Simulation summary

Task: estimate the MS2 result for ReMo2Mn in F-43m, cubic (remark: not the ground state).
Answer: electronic density of states near the Fermi level (within about 0.2 eV) 0.644 states/eV per atom, mean Fermi speed 2.824 10⁵ m/s, spin polarization around the Fermi energy 33.70 % and largest local spin magnetic moment μ_spin 2.700 Bohr magnetons

Task: estimate the LDA result for L12 CoPt3 (under biaxial strain of +3% in the (001) plane).
Answer: electronic density of states near the Fermi level (within about 0.2 eV) 1.545 states/eV per atom, mean Fermi speed 2.852 10⁵ m/s, spin polarization around the Fermi energy -45.09 % and largest local spin magnetic moment μ_spin 2.023 Bohr magnetons
As measured, unstrained CoPt3 (Pm-3m) has an ordered moment of 1.64 μB (for Co, polarized neutron diffraction).

Q: What does r2SCAN+SOC give for RhPt in I41/amd, tetragonal?
A: The electronic density of states near the Fermi level (within about 0.2 eV) is 1.608 states/eV per atom.

Q: What does r²SCAN give for WRuAg2 in Ama2?
A: The electronic density of states near the Fermi level (within about 0.2 eV) is 0.496 states/eV per atom.